Simulation summary

Crystal & Symmetry & System & Method & Remark & Result & measured \\
\hline
CoTi & #221 & (1 1 0)-oriented surface, thickness t = 8.3 Å & LDA & doubtful & electronic density of states near the Fermi level (within about 0.2 eV) 0.839 states/eV per atom & - \\
corundum-type In$_2$O$_3$ & #167 & (0001)-oriented surface, thickness t = 4.8 Å & HSE06 & - & calculated E$_g$ 2.62 eV & bulk In2O3 (corundum type, R-3c): band gap = 3.0 eV (approximate) \\
InAl$_2$Sb$_3$ & #156 & (11-20)-oriented surface, thickness t = 4.5 Å & PBE & - & conduction band minimum below the vacuum level 3.70 eV & - \\
Sn$_3$Se$_5$S & #146 & - & PBE+D3(BJ) & - & V/N 25.1 A^3/atom & - \\
Tl$_2$AlInSe$_4$ & #121 & - & r2SCAN & - & V/N 27.8 A^3/atom & - \\
AgCuO$_2$ & #12 & (0 1 0)-oriented surface, thickness t = 4.2 Å & LDA & - & calculated E$_g$ 0.00 eV & - \\
InGa$_2$Al$_3$As$_2$P$_4$ & #8 & - & PBEsol & - & B$_0$ 77 GPa & - \\
TaWN$_2$ & #156 & (11-20)-oriented surface, thickness t = 6.1 Å & r2SCAN & doubtful: it includes the strain energy of another functional's geometry & surface energy γ 1.22 J m⁻² & - \\
LaLuO$_3$ & #11 & (0 1 0)-oriented surface, thickness t = 3.8 Å & PBE & - & conduction band minimum below the vacuum level 1.57 eV & - \\
ZrSe$_2$ & #194 & sheet, 5L & PBE+D3(BJ) & - & WF 5.68 eV & ZrSe2 (P-3m1): work function = 5.22 eV (single crystal, (001) face, photoemission) \\
V$_2$CO & #166 & (11-20)-oriented surface, thickness t = 8.7 Å & SevenNet-l3i5 (machine-learned potential) & - & surface energy γ 2.18 J m⁻² & - \\
In$_2$Al$_3$GaN$_6$ & #1 & - & PBEsol & - & mean bond length at the Ga site for 4-fold coordination 1.951 Å & - \\
Zn3SO6 & R3 & Al substituting for Zn (site 3 of 3), 1 in 12 & PBEsol & - & net spin magnetization integrated over the cell 0.999 μB; largest local spin magnetic moment μ$_{spin}$ 0.181 μB & - \\
ordered Sn$_{0.25}$Ge$_{0.75}$Te & #8 & (0 1 0)-oriented surface, thickness t = 4.2 Å & PBEsol & - & E$_{vac}$ − E$_{VBM}$ 4.40 eV & - \\
CdI2-type FeBr2 & P-3m1 & - & LDA & - & electronic density of states near the Fermi level (within about 0.2 eV) 1.274 states/eV per atom; mean magnitude of the group velocity on the Fermi surface 0.808 10⁵ m/s; DOS spin polarization near E$_F$ -100 %; largest local spin magnetic moment μ$_{spin}$ 3.327 μB & ordered moment = 4.4 μB (hexagonal, for Fe, neutron diffraction) \\
AgCrS$_2$ & #160 & neutral vacant silver site, biaxial ε$_∥$ = -2% on (0001), 28 atoms/cell & PBEsol & - & mean outward displacement of first-shell atoms from the defect site -0.003 Å; displacement d$_{max}$ of the most displaced host atom 0.243 Å & - \\
AuCu3 & - & (111) film, about 11 Å thick & PBEsol & - & electronic density of states near the Fermi level (within about 0.2 eV) 0.365 states/eV per atom & - \\
TaIrS$_4$ & #31 & sheet, 2L & PBE0@PBE & doubtful: the step to a band edge, which was taken from another method's bands, may not hold here & calculated E$_g$^dir 1.845 eV & - \\
WMoN2 & Pnnm & - & PBE & - & V/N 10.2 A^3/atom & - \\
Si$_2$N$_2$O & #36 & (1 1 0)-oriented surface, thickness t = 18.8 Å & LDA & - & E$_{vac}$ − E$_{VBM}$ 6.99 eV & - \\
MgSnAs$_2$ & #160 & (11-20)-oriented surface, thickness t = 8.7 Å & PBE & - & surface energy γ 0.46 J m⁻² & - \\
CuPt-ordered In$_{0.5}$Al$_{0.5}$P & #160 & (11-20)-oriented surface, thickness t = 4.0 Å & PBE+D3(BJ) & doubtful: it includes the strain energy of another functional's geometry & surface energy γ 0.82 J m⁻² & - \\
LuNi2B2C & I4/mmm & (100) surface, 6.9 Å film & PBEsol & - & electronic density of states near the Fermi level (within about 0.2 eV) 0.505 states/eV per atom & - \\
IrRhAl$_2$ & #123 & (1 1 0)-oriented surface, thickness t = 8.4 Å & r2SCAN & - & mean nearest-neighbor separation 2.537 Å; distance between the top and bottom atomic planes of the slab 6.478 Å; min. internuclear distance 2.498 Å & - \\
L12 Pd$_3$Au & - & (1 1 1)-oriented surface, thickness t = 4.5 Å & PBEsol & - & WF 5.44 eV & - \\
Ti4C3N & Pm-3m & neutral N-on-C antisite, 32-atom cell & PBEsol & - & mean outward displacement of first-shell atoms from the defect site 0.003 Å; displacement d$_{max}$ of the most displaced host atom 0.011 Å & - \\
RuCoNi$_2$Ge$_4$ & #6 & - & r2SCAN & - & electronic density of states near the Fermi level (within about 0.4 eV) 0.382 states/eV per atom & - \\
Sn$_4$Ge$_3$C & #215 & - & r2SCAN & - & E$_{form}$ 0.35 eV per atom & - \\
BaFeO$_3$ & #221 & - & LDA & - & electronic density of states near the Fermi level (within about 0.4 eV) 0.271 states/eV per atom; DOS spin polarization near E$_F$ -20.00 %; G$_H$ 111.3 GPa; VRH Young's modulus 277.3 GPa; c$_{11}$ 295.4 GPa; c$_{12}$ 124.5 GPa & - \\
LaSbOSe$_2$ & #129 & - & HSEsol & doubtful: the step to a band edge, which was taken from another method's bands, may not hold here & calculated E$_g$^dir 0.228 eV & band gap = 1.0 eV (powder, diffuse reflectance) \\
Al$_8$C$_4$SO$_3$ & #160 & - & MACE-MPA-0 (machine-learned potential) & doubtful: it relaxed to a cell whose proportions differ from the given one's by over 8% & V/N 14.4 A^3/atom & - \\
AuAg & #187 & (11-20)-oriented surface, thickness t = 8.6 Å & EAM (force field) & - & surface energy γ 1.12 J m⁻² & - \\